First-principles data

1. reidite (ZrSiO₄) (I4₁/a), +1% biaxial strain in the (001) plane: rigid-ion Morse (force field) atomic volume 10 Å^3/atom [expt.: unstrained ZrSiO4 (I41/a): volume = 10.09 Å³/atom (diffraction)]
2. Ge₃Si₅ (Cmm2), at 2 GPa: DFT (LDA) calculated lowest direct band-gap energy E_dir 0.325 eV